First-principles data

1. BaS3 in P-421m, +1.5% biaxial strain in the (001) plane: HSE06 unit cell dimension a 7.003 Å, lattice parameter c 4.170 Å, crystal density 3.792 g/cc, mean nearest-neighbor separation 2.358 Å, shortest S–X distance (X in the first shell) 2.061 Å, distance from sulfur to the furthest atom in its first coordination sphere 2.061 Å [measured: unstrained BaS3 (P-421m): a = 6.871, c = 4.168 Å (single crystal, X-ray diffraction), density 3.94 g/cm³ (single crystal, X-ray density, X-ray diffraction)]
2. KAu2PSe4 in I222: HSE06 unit cell dimension a 6.445 Å, b-axis length 8.524 Å, lattice parameter c 8.643 Å, crystal density 5.455 g/cc, mean nearest-neighbor separation 2.446 Å, shortest P–X distance (X in the first shell) 2.234 Å
3. Hf2Se3Te in P3m1, -2.25% uniaxial strain along [1-100]: r²SCAN+D3(BJ) unit cell dimension a 3.741 Å, lattice parameter c 12.79 Å, crystal density 7.623 g/cc, mean nearest-neighbor separation 2.684 Å, shortest Te–X distance (X in the first shell) 2.853 Å, distance from tellurium to the furthest atom in its first coordination sphere 2.876 Å
4. Mg2OS in Pmmn, +0.8% biaxial strain parallel to (001): r²SCAN unit cell dimension a 3.547 Å, b-axis length 4.018 Å, lattice parameter c 7.817 Å, crystal density 2.882 g/cc, mean nearest-neighbor separation 2.148 Å, shortest S–X distance (X in the first shell) 2.528 Å
5. LuBrI2 in P21/m, -0.75% biaxial strain parallel to (010): r²SCAN+D3(BJ) unit cell dimension a 8.143 Å, b-axis length 3.922 Å, lattice parameter c 9.737 Å, crystal density 5.812 g/cc, mean nearest-neighbor separation 2.935 Å, shortest I–X distance (X in the first shell) 2.994 Å
6. CsRbAu2Te2Se4 in C2: r²SCAN unit cell dimension a 6.907 Å, b-axis length 12.91 Å, lattice parameter c 7.898 Å, crystal density 5.736 g/cc, mean nearest-neighbor separation 2.682 Å, β (conventional cell) 103.4 deg
7. MgLa2 in Cmcm, -1% biaxial strain in the (001) plane: r²SCAN unit cell dimension a 3.932 Å, b-axis length 17.74 Å, lattice parameter c 5.760 Å, crystal density 4.996 g/cc, mean nearest-neighbor separation 3.408 Å, shortest La–X distance (X in the first shell) 3.396 Å
8. Heusler MnCo2Sb in Fm-3m: r²SCAN unit cell dimension a 5.973 Å, crystal density 9.180 g/cc, mean nearest-neighbor separation 2.587 Å
9. CsHO in Cmc21, +1.5% biaxial strain parallel to (001): r²SCAN unit cell dimension a 4.398 Å, b-axis length 11.59 Å, lattice parameter c 4.432 Å, crystal density 4.410 g/cc, mean nearest-neighbor separation 1.652 Å, shortest H–X distance (X in the first shell) 0.971 Å
10. Ca2Mg3La in P4/mmm: r²SCAN unit cell dimension a 3.880 Å, lattice parameter c 12.55 Å, crystal density 2.566 g/cc, mean nearest-neighbor separation 3.440 Å
11. MgZr2Rh in P4mm, external pressure of 3 GPa: r²SCAN unit cell dimension a 3.228 Å, lattice parameter c 7.331 Å, crystal density 6.731 g/cc, mean nearest-neighbor separation 2.830 Å, shortest Rh–X distance (X in the first shell) 2.737 Å, distance from rhodium to the furthest atom in its first coordination sphere 2.756 Å
12. ordered Cd0.25Zn0.75Te0.25Se0.75 in Pm: HSE06 unit cell dimension a 5.919 Å, b-axis length 4.184 Å, lattice parameter c 8.376 Å, crystal density 5.388 g/cc, mean nearest-neighbor separation 2.522 Å, β (conventional cell) 90.19 deg
13. ordered Hg0.4Zn0.6S in R3m, [11-20] axis strained uniaxially by +2%: HSE06 unit cell dimension a 3.956 Å, lattice parameter c 48.92 Å, crystal density 5.614 g/cc, mean nearest-neighbor separation 2.389 Å, shortest S–X distance (X in the first shell) 2.336 Å, distance from sulfur to the furthest atom in its first coordination sphere 2.532 Å
14. Pb6CdSTe6 in R3m, -1.5% biaxial strain parallel to (0001): HSE06 unit cell dimension a 4.441 Å, lattice parameter c 78.32 Å, crystal density 8.018 g/cc, mean nearest-neighbor separation 3.141 Å, shortest Pb–X distance (X in the first shell) 3.015 Å, distance from lead to the furthest atom in its first coordination sphere 3.241 Å
15. Sn2GeSi9 in P3m1: r²SCAN unit cell dimension a 3.967 Å, lattice parameter c 19.81 Å, crystal density 3.461 g/cc, mean nearest-neighbor separation 2.407 Å
16. CaZn3SeTe3 in R3m, -1.6% biaxial strain in the (0001) plane: r²SCAN unit cell dimension a 4.312 Å, lattice parameter c 44.16 Å, crystal density 4.888 g/cc, mean nearest-neighbor separation 2.612 Å, shortest Zn–X distance (X in the first shell) 2.460 Å, distance from zinc to the furthest atom in its first coordination sphere 2.657 Å
17. Sr2MgSb2 in Cmc21, [001] axis strained uniaxially by -2.4%: HSE06 unit cell dimension a 4.794 Å, b-axis length 17.98 Å, lattice parameter c 7.839 Å, crystal density 4.356 g/cc, mean nearest-neighbor separation 3.050 Å, shortest Sb–X distance (X in the first shell) 2.843 Å
18. La2Pd2O5 in P42/m: r²SCAN unit cell dimension a 6.710 Å, lattice parameter c 5.625 Å, crystal density 7.482 g/cc, mean nearest-neighbor separation 2.145 Å, shortest O–X distance (X in the first shell) 2.032 Å, distance from oxygen to the furthest atom in its first coordination sphere 2.371 Å [measured: a = 6.703, c = 5.63 Å (diffraction), density 7.555 g/cm³ (powder, X-ray)]
19. Zn2Cd4SeTe5 in P3m1, -3% biaxial strain parallel to (0001): HSE06 unit cell dimension a 4.355 Å, lattice parameter c 22.55 Å, crystal density 5.817 g/cc, mean nearest-neighbor separation 2.675 Å, shortest Cd–X distance (X in the first shell) 2.667 Å, distance from cadmium to the furthest atom in its first coordination sphere 2.825 Å
20. 1T-niobium diselenide in P-3m1, external pressure of 8 GPa: rVV10 unit cell dimension a 3.415 Å, lattice parameter c 5.948 Å, crystal density 6.935 g/cc, mean nearest-neighbor separation 2.601 Å, shortest Nb–X distance (X in the first shell) 2.601 Å, distance from niobium to the furthest atom in its first coordination sphere 2.601 Å [measured: NbSe2 (CdI2 type, P-3m1) at ambient pressure: a = 3.53, c = 6.29 Å (listed with 1050 C); NbSe2 (hexagonal, high-temperature form) at ambient pressure: density 6.46 g/cm³]
21. Li3TaO4 (lithium orthotantalate) in C2/m, -1% biaxial strain parallel to (001): PBEsol unit cell dimension a 9.702 Å, b-axis length 3.004 Å, lattice parameter c 5.127 Å, crystal density 6.034 g/cc, mean nearest-neighbor separation 1.990 Å, shortest Ta–X distance (X in the first shell) 1.945 Å
22. V9Ti2Re in Cmmm: r²SCAN unit cell dimension a 4.251 Å, b-axis length 13.01 Å, lattice parameter c 6.035 Å, crystal density 7.366 g/cc, mean nearest-neighbor separation 2.566 Å, shortest V–X distance (X in the first shell) 2.510 Å
23. cinnabar (HgS) in P3221, +0.75% uniaxial strain along [0001]: r²SCAN+D3(BJ) unit cell dimension a 4.174 Å, lattice parameter c 9.628 Å, crystal density 7.979 g/cc, mean nearest-neighbor separation 2.388 Å, shortest Hg–X distance (X in the first shell) 2.388 Å, distance from mercury to the furthest atom in its first coordination sphere 2.388 Å [measured: unstrained HgS (P3121): density 8.09 g/cm³ (vermilion); unstrained HgS (cinnabar, P3121): a = 4.146, c = 9.497 Å]
24. Te (tellurium) in R-3, external pressure of 0.5 GPa: HSE06 unit cell dimension a 12.26 Å, lattice parameter c 4.968 Å, crystal density 5.900 g/cc, mean nearest-neighbor separation 2.792 Å, shortest Te–X distance (X in the first shell) 2.792 Å, distance from tellurium to the furthest atom in its first coordination sphere 3.570 Å [measured: Te (hexagonal A8, P3121) at ambient pressure: density 6.235 g/cm³ (X-ray)]